1. trigonal In2AlPSb2 (P3m1), at p = 2 GPa: DFT-PBEsol a-axis length 4.324 Å, unit-cell edge length c 10.58 Å, density 5.149 g/cc, mean distance to the closest neighbouring atom 2.563 Å, mean P-site bond distance (CN = 4) 2.536 Å
2. trigonal Y2O2Se (P-3m1), ε_[0001] = +1%, uniaxial: DFT-PBE a-axis length 3.835 Å, unit-cell edge length c 6.903 Å, density 5.454 g/cc, mean distance to the closest neighbouring atom 2.428 Å, shortest O–neighbor distance in the first coordination shell 2.287 Å, maximum first-shell bond length around oxygen 2.304 Å
3. VNCl (Cmmm): DFT-PBE a-axis length 6.332 Å, length of lattice vector b 8.767 Å, unit-cell edge length c 2.993 Å, density 4.014 g/cc, mean distance to the closest neighbouring atom 2.065 Å, shortest N–neighbor distance in the first coordination shell 1.881 Å
4. monoclinic Mg10GeBi (C2): DFT-PBE a-axis length 11.00 Å, length of lattice vector b 5.491 Å, unit-cell edge length c 9.571 Å, density 3.167 g/cc, mean distance to the closest neighbouring atom 3.089 Å, conventional unit cell angle β 107.9 degrees
5. rhombohedral TaZrSi2 (R-3m), biaxially strained by +2% in the (0001) plane: DFT-PBEsol a-axis length 3.765 Å, unit-cell edge length c 17.48 Å, density 7.624 g/cc, mean distance to the closest neighbouring atom 2.593 Å, shortest Zr–neighbor distance in the first coordination shell 2.666 Å, maximum first-shell bond length around zirconium 2.666 Å
6. tetragonal Fe9PtPd2 (P4/mmm): DFT-PBEsol a-axis length 3.682 Å, unit-cell edge length c 11.05 Å, density 10.09 g/cc, mean distance to the closest neighbouring atom 2.599 Å
7. wurtzite InP (P63mc), +0.8% uniaxial strain along [1-100]: DFT-PBEsol a-axis length 4.172 Å, unit-cell edge length c 6.800 Å, density 4.751 g/cc, mean distance to the closest neighbouring atom 2.546 Å, shortest P–neighbor distance in the first coordination shell 2.546 Å, maximum first-shell bond length around phosphorus 2.552 Å [experiment: InP (P63mc): a = 4.142, c = 6.801 Å (nanostructure, X-ray diffraction); unstrained InP (zincblende, F-43m): density 4810 kg/m³, or 4.81 g/cm³ (298 K)]
8. monoclinic PbBi (C2/m): DFT-PBE a-axis length 15.91 Å, length of lattice vector b 4.754 Å, unit-cell edge length c 7.425 Å, density 9.878 g/cc, mean distance to the closest neighbouring atom 3.196 Å, conventional unit cell angle β 94.63 degrees
9. trigonal ordered Ge0.625Si0.375 (P3m1), at p = 2 GPa: DFT-PBE a-axis length 3.950 Å, unit-cell edge length c 12.98 Å, density 4.237 g/cc, mean distance to the closest neighbouring atom 2.410 Å
10. cubic MnCoSn2 (Fm-3m), biaxially strained by -2.4% in the (111) plane: DFT-PBEsol (remark: not the ground state) a-axis length 6.194 Å, density 9.819 g/cc, mean distance to the closest neighbouring atom 2.671 Å, shortest Mn–neighbor distance in the first coordination shell 2.673 Å, maximum first-shell bond length around manganese 2.710 Å, out-of-plane strain ε⊥ for the (111) orientation -0.712 %
11. GaB2P3 (P3m1): DFT-PBE a-axis length 3.423 Å, unit-cell edge length c 8.576 Å, density 3.516 g/cc, mean distance to the closest neighbouring atom 2.030 Å
12. rhombohedral SrAl2SnO6 (R32), at p = 7.5 GPa: DFT-PBEsol a-axis length 5.204 Å, unit-cell edge length c 12.78 Å, density 5.923 g/cc, mean distance to the closest neighbouring atom 1.939 Å, mean Sr-site bond distance (CN = 12) 2.634 Å
13. orthorhombic CSi7 (Amm2): DFT-r2SCAN a-axis length 3.646 Å, length of lattice vector b 7.357 Å, unit-cell edge length c 10.39 Å, density 2.486 g/cc, mean distance to the closest neighbouring atom 2.143 Å, shortest C–neighbor distance in the first coordination shell 1.994 Å
14. KCrSb4 (Pnma): DFT-PBE a-axis length 8.921 Å, length of lattice vector b 4.595 Å, unit-cell edge length c 17.69 Å
15. monoclinic ordered In0.25Ga0.75Sb (Pm): DFT-PBE a-axis length 7.342 Å, length of lattice vector b 4.453 Å, unit-cell edge length c 7.728 Å, density 5.331 g/cc, mean distance to the closest neighbouring atom 2.710 Å, conventional unit cell angle β 90.02 degrees
16. cubic LiV2O4 (Fd-3m): DFT-PBEsol a-axis length 8.148 Å, density 4.244 g/cc, mean distance to the closest neighbouring atom 1.918 Å, shortest V–neighbor distance in the first coordination shell 1.961 Å, maximum first-shell bond length around vanadium 1.961 Å [experiment: a = 8.22 Å (spinel)]
17. LaScTiBiO6 (Pm): DFT-PBEsol a-axis length 5.183 Å, length of lattice vector b 3.512 Å, unit-cell edge length c 7.703 Å, density 6.356 g/cc, mean distance to the closest neighbouring atom 1.995 Å, conventional unit cell angle β 90.19 degrees
18. CoNiGe2 (Pmc21), -1.5% biaxial strain in the (100) plane: DFT-PBE a-axis length 3.491 Å, length of lattice vector b 5.860 Å, unit-cell edge length c 5.233 Å, density 8.155 g/cc, mean distance to the closest neighbouring atom 2.339 Å, shortest Co–neighbor distance in the first coordination shell 2.334 Å
19. alpha-Si3N4, biaxially strained by -1.5% in the (0001) plane: DFT-PBEsol a-axis length 7.657 Å, unit-cell edge length c 5.686 Å, density 3.227 g/cc, mean distance to the closest neighbouring atom 1.722 Å, shortest N–neighbor distance in the first coordination shell 1.716 Å, maximum first-shell bond length around nitrogen 1.746 Å [experiment: unstrained Si3N4 (α, P31c): density 3.18 g/cm³ (ceramic, sintered); unstrained Si3N4 (α, hexagonal, P31c): a = 7.8 Å]
20. MgO, at p = 5 GPa: DFT-PBEsol a-axis length 4.169 Å, density 3.694 g/cc, mean distance to the closest neighbouring atom 2.085 Å, shortest Mg–neighbor distance in the first coordination shell 2.085 Å, maximum first-shell bond length around magnesium 2.085 Å, (V − V0)/V0 -2.856 % [experiment: MgO (face-centered cubic, Fm-3m) at ambient pressure: a = 4.21 Å (single crystal); MgO (periclase, Fm-3m) at ambient pressure: density 3.6 g/cm³ (specific gravity)]
21. orthorhombic ZnSnCTe (I212121): DFT-PBE a-axis length 5.375 Å, length of lattice vector b 5.493 Å, unit-cell edge length c 12.14 Å, density 6.000 g/cc, mean distance to the closest neighbouring atom 2.303 Å, shortest Sn–neighbor distance in the first coordination shell 2.227 Å
22. orthorhombic ordered Ge0.5Sn0.5O2 (Cmmm), ε_[010] = -1.5%, uniaxial: DFT-PBEsol a-axis length 6.438 Å, length of lattice vector b 6.464 Å, unit-cell edge length c 3.075 Å, density 6.627 g/cc, mean distance to the closest neighbouring atom 1.925 Å, shortest Sn–neighbor distance in the first coordination shell 2.041 Å
23. SnGeTe2 (R3m): DFT (LDA) a-axis length 4.257 Å, unit-cell edge length c 21.10 Å, density 6.720 g/cc, mean distance to the closest neighbouring atom 2.953 Å
24. tetragonal Sr2CuO4 (I4/mmm), ε_[001] = +1.5%, uniaxial: DFT (LDA) a-axis length 3.779 Å, unit-cell edge length c 12.25 Å, density 5.748 g/cc, mean distance to the closest neighbouring atom 2.066 Å, shortest Cu–neighbor distance in the first coordination shell 1.889 Å, maximum first-shell bond length around copper 1.917 Å [experiment: unstrained Sr2CuO4 (I4/mmm): a = 3.795, c = 12.507 Å (oxygen content 4-δ)]
25. monoclinic CaHfRu4Ge4 (C2/m): DFT-PBE a-axis length 10.64 Å, length of lattice vector b 4.225 Å, unit-cell edge length c 8.510 Å, density 8.662 g/cc, mean distance to the closest neighbouring atom 2.550 Å, conventional unit cell angle β 113.7 degrees
26. α-FeSi2: DFT-PBE a-axis length 2.703 Å, unit-cell edge length c 5.139 Å, density 4.953 g/cc, mean distance to the closest neighbouring atom 2.349 Å [experiment: a = 2.695 Å (α), density 4.74 g/cm³ (tetragonal, 298 K)]
27. hexagonal Pd2Na (P63/mmc), biaxially strained by +1.2% in the (0001) plane: DFT-PBE a-axis length 5.439 Å, unit-cell edge length c 17.43 Å, density 7.013 g/cc, mean distance to the closest neighbouring atom 2.835 Å, shortest Pd–neighbor distance in the first coordination shell 2.672 Å, maximum first-shell bond length around palladium 2.750 Å
28. Pt3NiAl4 (R3), +1% biaxial strain in the (0001) plane: DFT-PBEsol a-axis length 6.874 Å, unit-cell edge length c 8.239 Å, density 11.11 g/cc, mean distance to the closest neighbouring atom 2.512 Å, shortest Ni–neighbor distance in the first coordination shell 2.480 Å, maximum first-shell bond length around nickel 2.595 Å
29. Mo3ReS4Se4 (P-6m2), +2% biaxial strain in the (0001) plane: PBE+D3(BJ) a-axis length 3.293 Å, unit-cell edge length c 24.37 Å, density 6.662 g/cc, mean distance to the closest neighbouring atom 2.461 Å, shortest S–neighbor distance in the first coordination shell 2.391 Å, maximum first-shell bond length around sulfur 2.426 Å
30. monoclinic ordered W0.25Mo0.75 (P2/m), ε_[001] = -2.4%, uniaxial: DFT-r2SCAN a-axis length 2.759 Å, length of lattice vector b 4.501 Å, unit-cell edge length c 5.108 Å, density 12.54 g/cc, mean distance to the closest neighbouring atom 2.682 Å, shortest W–neighbor distance in the first coordination shell 2.684 Å
31. monoclinic Ta3WC2N2 (Cm), biaxially strained by -2.4% in the (100) plane: DFT-PBE a-axis length 12.65 Å, length of lattice vector b 2.899 Å, unit-cell edge length c 5.025 Å, density 15.28 g/cc, mean distance to the closest neighbouring atom 2.195 Å, shortest C–neighbor distance in the first coordination shell 2.179 Å
32. orthorhombic Ta2O5 (Cmmm): DFT-PBE a-axis length 3.866 Å, length of lattice vector b 13.14 Å, unit-cell edge length c 3.886 Å, density 7.434 g/cc, mean distance to the closest neighbouring atom 1.947 Å, shortest Ta–neighbor distance in the first coordination shell 1.912 Å [experiment: Ta2O5 (phase not stated): density 8.2 g/cm³ (given as specific gravity)]